[HSE06] PtRuHfSi2 (I-4m2), point defect Hf_Ru^{0}, 45-atom cell: electronic DOS in a window of about ±0.4 eV centered on the Fermi energy = 0.288 states/eV per atom
[HSE06] MoW4Nb (C2/m), point defect Ta_W (next to 2 Mo, 1 Nb and 5 W), 1 in 24 (remark: doubtful): electronic DOS in a window of about ±0.4 eV centered on the Fermi energy = 0.359 states/eV per atom
[PBEsol] SnAg2BeSe4 (I-4): me* = 0.06 m_0
[PBEsol] AlGaCu2S4 (Fmm2): median optical transition energy E_med = 5.369 eV
[HSE06] ZnNiPd2Sc4 (R-3m), point defect V_Pd^{0}, 32-atom cell: electronic DOS in a window of about ±0.4 eV centered on the Fermi energy = 0.540 states/eV per atom
[PBEsol] SnFe2U2 (100) surface (P4/mbm), 3.6 Å film (remark: doubtful): work function Φ = 3.15 eV
[r2SCAN] Hf3Ta4C7 (C2/m), neutral C vacancy (site 1 of 4), 42-atom cell: electronic DOS in a window of about ±0.4 eV centered on the Fermi energy = 0.220 states/eV per atom
[HSE06] BaSb2Al2O7 (R32): computed band gap = 4.47 eV
[HSE06] CdSe (Pmmn): cell volume per atom = 31.7 Å³ per atom [experimental value: CdSe (P63mc): volume = 28.05 Å³/atom (diffraction)]
[r2SCAN] PdNi2Co4Fe (Pm): unit cell dimension a = 4.322 Å, cell parameter along the b axis = 2.562 Å, cell parameter along the c axis = 8.433 Å, density ρ = 9.335 g/cm³, avg. NN distance rNN = 2.454 Å, mean nearest-neighbour (NN) distance of palladium for a coordination number of 12 = 2.567 Å
[optB88-vdW] Nb5Se4 (I4/m), point defect W_Nb (12-fold site), 1 in 15 (remark: doubtful: the average over energy may be far from the value at the Fermi level itself, and can even change the other way): electronic DOS in a window of about ±0.4 eV centered on the Fermi energy = 0.584 states/eV per atom
[PBEsol+DMFT] CuNi2 (001) surface (I41/amd), 10.5 Å film: maximum long-time d-shell magnetic moment in the paramagnetic phase = 0.665 μB, maximum instantaneous local moment of a d shell = 1.023 μB, quasiparticle mass enhancement = 2.975
[MS-B86bl] AlWO4 (Cmmm), point defect Lu_W, 1 in 4 (remark: doubtful: the average over energy may be far from the value at the Fermi level itself, and can even change the other way): electronic DOS in a window of about ±0.4 eV centered on the Fermi energy = 0.127 states/eV per atom
[TASK] Os2W3Cr3S8 (P1): electronic DOS in a window of about ±0.4 eV centered on the Fermi energy = 0.398 states/eV per atom
[SG4] Ta2Co (I4/mcm), (100) surface, 9.1 Å film: work function Φ = 3.61 eV
[N12] Zr4FeGa (P4/mcc) (remark: doubtful: it includes the strain energy of another functional's geometry): formation energy per atom = -0.34 eV/atom
[HSE06] Fe2Co5Ge (Pbam), Al substituting for Ge, 1 in 4 (remark: doubtful: the cell isn't fully relaxed): energy of substitution = -1.12 eV
[PBEsol] SnAlAgSe4 (Imma), point defect Si_Al, 1 in 4: energy of substitution = 1.63 eV
[r2SCAN+rVV10] TaLaBa2O6 (R-3), point defect Mg_Ta, 1 in 4 (remark: doubtful: it includes the strain energy of another functional's geometry): energy of substitution = 9.67 eV
[HSE06] Ag2HgGeSe2Te2 (Fmm2): computed smallest direct gap = 0.257 eV
[HSE12s] GaIn6Te4Se3 (Cm), point defect V_In^{0} (site 3 of 6), 42-atom cell: electronic DOS in a window of about ±0.4 eV centered on the Fermi energy = 0.313 states/eV per atom
[HSEsol] Mn3Ge (Pm-3n): electronic DOS in a window of about ±0.4 eV centered on the Fermi energy = 0.423 states/eV per atom, spin polarization around the Fermi energy = -23.48 %, largest atomic spin magnetic moment = 4.029 μB [experimental value: Mn3Ge (D0_19, P63/mmc): ordered moment = 2.4 μB (for Mn, 77 K, composition Mn3.4Ge)]
[TM] TiVSn2S8 (P2/m): net magnetic moment μ = 0.08 Bohr magnetons per atom
[MACE-MPA-0 (machine-learned potential)] SnCoMg2 (P63/mmc), point defect Sb_Sn, 1 in 8: energy of substitution = -0.21 eV
[OFR2] Pt3ZrMg2 (P-3m1), point defect Zr_Pt^{0} (next to 4 Mg and 4 Zr), 36-atom cell, from the pure elements (remark: doubtful: it includes the strain energy of another functional's geometry): formation enthalpy = 2.57 eV
[HSE06+D3] Pt3SeS5 (Cm), atomically thin sheet, 2 layers: avg. NN distance rNN = 2.380 Å, thickness between the outermost atoms = 7.928 Å, avg. interlayer spacing = 5.305 Å
[HSE06] RhTi3 (001) surface (Cmcm), 17.5 Å film: work function Φ = 4.27 eV
[HSE06+D3(BJ)] VOBr2 (Immm), sheet, 1 layer: computed band gap = 1.05 eV
[PET-OMat-S (machine-learned potential)] TiCu4Te4 (I-42m), point defect Li_i^{0}, 36-atom cell, from the pure elements: formation enthalpy = -0.93 eV
[r2SCAN] Fe3RuSr4O12 (P4/mmm), point defect O_i^{0}, 40-atom cell (remark: doubtful): electronic DOS in a window of about ±0.4 eV centered on the Fermi energy = 0.181 states/eV per atom, total magnetization of the cell = 29.96 μB
[PET-MAD-S 1.6+D3(BJ) (machine-learned potential)] Po6Bi4As2Se3 (C2/m): formation energy per atom = -0.14 eV/atom
[HSE06] BiAgOSe (P4/nmm), point defect V_Bi^{0}, 32-atom cell, from the pure elements (remark: doubtful: it includes the strain energy of another functional's geometry): formation enthalpy = 3.50 eV